{"compound": "Si2N2O", "space_group": "Cmc21", "method": "PBE", "enthalpy of formation [eV atom⁻¹]": -1.69, "measured": "formation enthalpy -888 kJ/mol (powder, 298.15 K, Knudsen-cell mass spectrometry)"}